Computed values

hybrid DFT (HSE06) predicts that zinc-blende CdTe has a computed electronic band gap of 1.37 eV. In the lab, it shows a band gap of 1.5 eV (sphalerite, at Γ).

DFT (PBE) predicts that MnMoGe₂ (space group P2₁, no. 4) (biaxial ε_∥ = +1%, (001) plane) has a computed electronic band gap of 0.00 eV.

DFT (r2SCAN) gives Si3CGe2 (space group Imm2) a computed electronic band gap of 0.00 eV.

PBE+D3(BJ) gives InGaZnO4 (space group R3m) (+1% uniaxial strain along [11-20]) a computed electronic band gap of 1.06 eV. Experiment gives unstrained InGaZnO4 (R-3m) a band gap of 3.27 eV (powder, optical gap).

DFT (PBEsol) gives CoSe (space group P6₃/mmc, no. 194) (pressurized to 8 GPa) a computed electronic band gap of 0.00 eV.

DFT (PBEsol) gives Fe₂CoAl (space group P4/mmm, no. 123) ([110], [001] shear strain component = +4.5%) a computed electronic band gap of 0.00 eV.

optB88-vdW predicts that Bi₂O₂Te (space group R3m, no. 160) (pressurized to 2 GPa) has a computed electronic band gap of 0.43 eV.

GFN1-xTB (tight binding) predicts that SiGe (space group P3m1, no. 156) ([11̄00], [0001] shear strain component = +0.75%) has a computed electronic band gap of 0.32 eV. As measured, Si0.5Ge0.5 (alloy, amorphous) has an optical gap of 1.43 eV (film, hydrogenated a-Si,Ge:H, about 50 at.% Ge, magnetron sputtered, Tauc plot).

LAK gives 1T-MoTe₂ (space group P3̄m1, no. 164) a computed electronic band gap of 0.00 eV. Experiment gives MoTe2 (P63/mmc) a band gap of 1.0 eV (indirect, bulk).

DFT (PBEsol) predicts that CaCu5-type SrCu5 (space group P6/mmm) has a computed electronic band gap of 0.00 eV.

DFT (PBE) gives Fe₃NiP₄ (space group Pm, no. 6) (ε = +3% along [100], all other strain components zero) a computed electronic band gap of 0.00 eV.

AM05 predicts that FeCo₃ (space group Pm3̄m, no. 221) has a computed electronic band gap of 0.00 eV.

rVV10 gives SnGeTe2 (space group Pmn21) (-0.8% biaxial strain in the (010) plane) (remark: doubtful: the gap is so narrow that the bands may be crossed or inverted) a computed electronic band gap of 0.07 eV.

HSE06@PBE gives H₂PbAlO₂F₃ (space group P1̄, no. 2) (biaxial ε_∥ = -2.4%, (001) plane) a computed electronic band gap of 5.71 eV.

WC predicts that wurtzite MgO (space group P6₃mc, no. 186) (biaxial ε_∥ = +3%, (112̄0) plane) has a computed electronic band gap of 3.32 eV. Measurements on unstrained MgO (Fm-3m) find a band gap of 7.7 eV (approximate).

HSE06@PBE gives MgSnO₂ (space group Imma, no. 74) a computed electronic band gap of 2.35 eV.

hybrid DFT (HSE06) gives Pb4S2TeSe (space group Pm) a computed electronic band gap of 0.98 eV.

DFT (PBEsol) predicts that Zn₂SSe (space group P3m1, no. 156) has a computed electronic band gap of 1.41 eV.

PBE0@PBE predicts that hexagonal YAlO3 (space group P63/mmc) has a computed electronic band gap of 6.14 eV.

DFT (r2SCAN) gives fluorite CdF₂ (space group Fm3̄m, no. 225) a computed electronic band gap of 3.79 eV. As measured, it has a band gap of 8.0 eV (cubic fluorite).

hybrid DFT (HSE06) gives zinc-blende CdS (space group F-43m) a computed electronic band gap of 2.21 eV. In experiments on CdS (F-43m), the band gap is 2.42 eV (sphalerite, 298 K).

hybrid DFT (HSE06) predicts that tetragonal zircon BiVO₄ (space group I4₁/amd, no. 141) (pressurized to 3 GPa) has a computed electronic band gap of 3.52 eV.

DFT (PBE) predicts that GeCP₂H₅I₃ (space group Amm2, no. 38) (keeping the SnCP₂H₅I₃ lattice) has a computed electronic band gap of 0.97 eV.

r2SCAN+rVV10 predicts that Ge2SbAsS5 (space group P3m1) has a computed electronic band gap of 0.57 eV.